Computed values

Formula & Space group & System & measured & Method & Result \\
\hline
Ni1 P2 & R$\bar{3}$m & NM calculation & Ni1 P2 (C2/c): formation enthalpy = -129.3 kJ/mol (298 K, relative to white phosphorus) & DFT-PBE & formation energy from the elements -0.28 eV per atom \\
Bi1 Gd1 Pd6 & Fm$\bar{3}$m & - & - & DFT-r2SCAN & bulk modulus B$_0$ 137 GPa \\
Mn1 O2 & Pbcn & - & Mn1 O2 (pyrolusite, P42/mnm): density = 5.026 g/cm³ (specific gravity); Mn1 O2 (tetragonal, P42/mnm): cohesive energy = 4.4716 eV per atom (0 K) & DFT-r2SCAN & mass per unit volume 5.32 g/cc; atomisation energy per atom 4.96 eV per atom \\
F7 Sc1 Sn2 & Cmcm & - & - & r²SCAN+rVV10 & mass per unit volume 3.87 g/cc; decomposition energy (negative if stable) 66 meV per atom; atomisation energy per atom 4.84 eV per atom \\
Fe1 K2 O4 Rb1 & Fmm2 & - & - & DFT-r2SCAN & formation energy from the elements -1.58 eV per atom \\
Gd1 Pt3 & Pm$\bar{3}$m & - & - & DFT-PBE & computed energy band gap 0.00 eV \\
CsLiAs2O6 & C2 & - & - & DFT-r2SCAN & magnetization M 0.00 Bohr magnetons per atom \\
Fe1 Ni2 Se4 & Fd$\bar{3}$m & double counting: fixed, kelvin: 600 & - & PBEsol+DMFT at 600 K with a fixed double counting & DMFT magnetic-ion character of the band-edge states (lesser of the two edge values, 0 if there is no gap or a broad band defines it) 0.0 % \\
K1 O3 U1 & Pm$\bar{3}$m & - & - & DFT-HSE06 & volume 15.8 Å^3/atom \\
O1 Pa1 & Fm$\bar{3}$m & NM calculation & O1 Pa1 (Fm-3m): volume = 15.26 Å³/atom (diffraction) & DFT-r2SCAN & volume 14.9 Å^3/atom \\
Co1 Fe1 La1 O6 Sr1 & F$\bar{4}$3m & - & - & r²SCAN+U & largest site-resolved magnetic moment 3.74 Bohr magnetons; J$_s$ 0.62 T; min(E$_{non}$-FM) − E$_{FM}$ 37 meV per magnetic atom \\
H5 Na3 Ni1 & I4mm & - & - & DFT-r2SCAN & volume 10.8 Å^3/atom \\
scheelite-type AgTcO4 & I41/a & - & - & DFT-PBE & mass per unit volume 5.10 g/cc; decomposition energy (negative if stable) -81 meV per atom; atomisation energy per atom 4.78 eV per atom \\
MgMnCl4 & Fdd2 & - & - & r²SCAN+U+rVV10 & formation energy from the elements -1.88 eV per atom \\
F4 Ga1 K1 & P$\bar{6}$ & - & - & DFT-r2SCAN & computed energy band gap 6.30 eV \\
Cd1 O7 S2 & C2 & - & - & DFT-r2SCAN & bulk modulus B$_0$ 61 GPa \\
CsUF6 & R-3 & - & formation enthalpy = -2739 kJ/mol, or -3.549 eV/atom (298.15 K, solution calorimetry) & DFT-r2SCAN & formation energy from the elements -3.73 eV per atom \\
Rb3AsTe3 & P-1 & - & - & r²SCAN with spin-orbit coupling & VB-edge spin splitting Δ$_v$ from r2SCAN 0.000 meV; α$_R$ (VBM, r2SCAN) 0.00 eV Å; r2SCAN spin splitting at the conduction band minimum 0.000 meV; Rashba parameter at the conduction band minimum (r2SCAN) 0.00 eV Å; valley splitting at the valence band maximum (r2SCAN) 0.000 meV \\
Eu1 F3 H1 Mg1 & Cmc2$_1$ & - & - & r²SCAN+U, with Eu²⁺ and U = 5 eV & position of the lowest unoccupied 4f level (r2SCAN+U) 12.8 eV; top of the occupied 4f states (r2SCAN+U) 2.0 eV \\
β-TiCl3 & P63/mcm & - & volume = 24.77 Å³/atom (diffraction) & r²SCAN+U+rVV10 & volume 24.5 Å^3/atom \\
Br1 Cl2 Cs1 Hg1 & I4/mcm & - & - & DFT-HSE06 & computed energy band gap 1.19 eV \\
D019 Fe$_3$Ga & - & - & - & DFT-PBE & mass per unit volume 8.11 g/cc; decomposition energy (negative if stable) 14 meV per atom; atomisation energy per atom 4.45 eV per atom; density of states at the Fermi level 0.56 per eV per atom \\
Ba1 Eu2 O5 Pt1 & P4/mbm & - & - & the Hubbard-I limit (on PBEsol, with multiplets scaled to measurement) & energy to transfer an electron from the filled bands into the 4f shell 2.1 eV; lanthanide valence in the Hubbard-I approximation 3 \\
B3 La2 Na3 O9 & Amm2 & - & - & DFT-PBE & volume 12.8 Å^3/atom \\
Cs1 Li2 Sb1 & Pmmn & - & - & DFT-PBE & computed smallest direct gap 0.83 eV \\
O7 Ti1 V2 & P2$_1$/m & - & - & r²SCAN+U & magnetization M 0.00 Bohr magnetons per atom \\
Hg1 Pd2 Se3 & P$\bar{3}$m1 & - & - & DFT-r2SCAN & magnetization M 0.00 Bohr magnetons per atom \\
Ni2In-type Rb$_2$S & - & - & Rb2S (Fm-3m): cohesive energy = 2.75 eV per atom (heats of formation); Rb2S (cubic, Fm-3m): density = 2.91 g/cm³ (298 K) & DFT-r2SCAN & mass per unit volume 3.44 g/cc; decomposition energy (negative if stable) 56 meV per atom; atomisation energy per atom 2.64 eV per atom \\
Cl1 Cr1 O1 & Pmmn & compare: mixture & - & LDA against the same mixture & LDA decomposition energy (compound minus competing-phase mixture) 71 meV per atom \\
Co1 Nb1 P1 & P6$_3$/mmc & - & - & DFT-r2SCAN & mass per unit volume 7.58 g/cc; decomposition energy (negative if stable) 215 meV per atom; atomisation energy per atom 5.51 eV per atom; density of states at the Fermi level 0.76 per eV per atom \\
Ca1 F6 Ni1 & R$\bar{3}$ & - & - & DFT-r2SCAN & volume 11.0 Å^3/atom \\
Be2 Cu4 La1 & I4/mmm & - & - & DFT-r2SCAN & formation energy from the elements -0.01 eV per atom \\